Q: What does PBE give for ordered GaP0.5Sb0.5 (No. 156) ((0001) plane strained biaxially by +1%)?
A: The lattice constant a is 4.173 Å, the lattice constant c is 6.812 Å, the density is 4.723 g/cm³, the mean distance to the nearest neighbour is 2.480 Å, the shortest distance from P to its first shell of neighbours is 2.397 Å and the longest distance from P to its first shell of neighbours is 2.510 Å.

Q: What does r²SCAN give for O3-type sodium cobalt oxide?
A: The lattice constant a is 2.884 Å, the lattice constant c is 15.45 Å, the density is 5.100 g/cm³, the mean distance to the nearest neighbour is 2.027 Å, the shortest distance from Co to its first shell of neighbours is 1.935 Å and the longest distance from Co to its first shell of neighbours is 1.935 Å.
When it is measured, a = 2.88, c = 15.58 Å (rhombohedral, ABCABC oxygen packing, powder).

Task: estimate the PBEsol result for MnP-type iron monophosphide ((010) plane strained biaxially by +2%).
Answer: lattice constant a 5.205 Å, lattice constant b 2.953 Å, lattice constant c 5.830 Å, density 6.436 g/cm³, mean distance to the nearest neighbour 2.231 Å and shortest distance from P to its first shell of neighbours 2.231 Å
As measured, FeP (orthorhombic MnP-type, Pnma) has a = 5.197, b = 3.099, c = 5.794 Å (300 K, Pnma setting, diffraction, on the paper's own axes). As measured, unstrained FeP (orthorhombic, Pnma) has a density of 6.07 g/cm³.

Q: What does PBE+U give for TlCrSiO4 (No. 198)?
A: The lattice constant a is 7.967 Å.

Task: estimate the PBE result for TlAsF6 (R-3) (remark: doubtful).
Answer: lattice constant a 5.809 Å and lattice constant c 15.90 Å

Task: estimate the PBE result for Pr3Fe3Ga4Al4 (No. 71).
Answer: lattice constant a 4.343 Å, lattice constant b 9.403 Å and lattice constant c 12.91 Å

Task: estimate the PBEsol result for manganese telluride (MnTe) (No. 119) (at 6 gigapascals) (remark: doubtful).
Answer: lattice constant a 4.313 Å and lattice constant c 5.589 Å

Task: estimate the rev-vdW-DF2 result for Ge2SbAlSe5 (No. 156) ((0001) plane strained biaxially by -1.6%).
Answer: lattice constant a 3.847 Å, lattice constant c 16.11 Å, density 5.540 g/cm³, mean distance to the nearest neighbour 2.695 Å, shortest distance from Ge to its first shell of neighbours 2.726 Å and longest distance from Ge to its first shell of neighbours 2.852 Å

Q: What does r2SCAN+rVV10 give for romarchite (tin monoxide)?
A: The lattice constant a is 3.800 Å, the lattice constant c is 4.754 Å, the density is 6.517 g/cm³, the mean distance to the nearest neighbour is 2.221 Å and the shortest distance from Sn to another atom is 2.221 Å.
Measurements on SnO (P4/nmm) find a = 3.796 Å (litharge type (B10)) and a density of 6.45 g/cm³ (tP4).

Task: estimate the PBEsol result for ordered In0.5Al0.5Bi (No. 160).
Answer: lattice constant a 4.614 Å, lattice constant c 22.59 Å, density 6.693 g/cm³, mean distance to the nearest neighbour 2.786 Å, shortest distance from In to its first shell of neighbours 2.865 Å and longest distance from In to its first shell of neighbours 2.899 Å

Q: What does PBE+D3(BJ) give for SnSSe (No. 156)?
A: The lattice constant a is 3.747 Å, the lattice constant c is 11.82 Å, the density is 5.311 g/cm³ and the mean distance to the nearest neighbour is 2.638 Å.

Q: What does PBE give for PtCo3GeSi3 (Pm) (+1.2% biaxial strain in the (001) plane)?
A: The lattice constant a is 5.361 Å, the lattice constant b is 3.296 Å, the lattice constant c is 5.963 Å, the density is 8.334 g/cm³, the mean distance to the nearest neighbour is 2.321 Å and the shortest distance from Ge to its first shell of neighbours is 2.365 Å.

Task: estimate the PBE result for La2Co12As7 (No. 174).
Answer: lattice constant a 9.437 Å and lattice constant c 3.819 Å

Q: What does r²SCAN give for WTi3Si2Ge2 (Pm) (-1.2% biaxial strain in the (001) plane)?
A: The lattice constant a is 4.871 Å, the lattice constant b is 3.019 Å, the lattice constant c is 8.233 Å, the density is 7.253 g/cm³, the mean distance to the nearest neighbour is 2.635 Å and the shortest distance from Ti to its first shell of neighbours is 2.639 Å.

Q: What does rev-vdW-DF2 give for AlBP2 (No. 12) (uniaxially strained by -1% along [010])?
A: The lattice constant a is 24.11 Å, the lattice constant b is 3.345 Å, the lattice constant c is 6.037 Å, the density is 2.757 g/cm³, the mean distance to the nearest neighbour is 2.032 Å and the shortest distance from B to its first shell of neighbours is 1.771 Å.

Task: estimate the PBEsol result for ordered Ta0.5Nb0.5MoC (No. 156).
Answer: lattice constant a 3.080 Å, lattice constant c 9.467 Å, density 10.46 g/cm³ and mean distance to the nearest neighbour 2.128 Å

Q: What does PBEsol give for ordered Mg0.5Cd0.25Zn0.25S (No. 99)?
A: The lattice constant a is 3.686 Å, the lattice constant c is 10.42 Å, the density is 4.159 g/cm³, the mean distance to the nearest neighbour is 2.553 Å, the shortest distance from Zn to its first shell of neighbours is 2.500 Å and the longest distance from Zn to its first shell of neighbours is 2.606 Å.

Task: estimate the PBEsol result for In2GaAlSb4 (Pm) (-0.8% biaxial strain in the (100) plane).
Answer: lattice constant a 6.358 Å, lattice constant b 4.441 Å, lattice constant c 8.892 Å, density 5.379 g/cm³, mean distance to the nearest neighbour 2.687 Å and shortest distance from Sb to its first shell of neighbours 2.638 Å

Task: estimate the PBE result for A15 V3Ge.
Answer: lattice constant a 4.764 Å, density 6.923 g/cm³ and mean distance to the nearest neighbour 2.453 Å
When it is measured, a = 4.78 Å (A15).

Q: What does LDA give for Pb2BiTaO6 (No. 87)?
A: The lattice constant a is 5.813 Å, the lattice constant c is 8.527 Å, the density is 10.38 g/cm³ and the mean distance to the nearest neighbour is 2.127 Å.

Q: What does PBEsol give for ScBN2 (P3m1) (at 4 GPa)?
A: The lattice constant a is 3.007 Å, the lattice constant c is 4.960 Å, the density is 3.581 g/cm³ and the mean distance to the nearest neighbour is 1.677 Å.

Task: estimate the PBEsol result for MoCrC2 (No. 194) ((0001) plane strained biaxially by -1%).
Answer: lattice constant a 2.766 Å, lattice constant c 10.92 Å, density 7.894 g/cm³, mean distance to the nearest neighbour 2.065 Å, shortest distance from Cr to its first shell of neighbours 2.028 Å and longest distance from Cr to its first shell of neighbours 2.028 Å

Task: estimate the PBE+D3(BJ) result for NbW3S7Se (No. 6) ((001) plane strained biaxially by -1%).
Answer: lattice constant a 5.503 Å, lattice constant b 3.175 Å, lattice constant c 12.10 Å, density 7.447 g/cm³, mean distance to the nearest neighbour 2.417 Å and shortest distance from W to its first shell of neighbours 2.400 Å

Q: What does r²SCAN give for La2Y2Si3 (No. 187)?
A: The lattice constant a is 4.772 Å, the lattice constant c is 11.24 Å, the density is 4.043 g/cm³, the mean distance to the nearest neighbour is 2.789 Å, the shortest distance from Y to its first shell of neighbours is 2.755 Å and the longest distance from Y to its first shell of neighbours is 3.020 Å.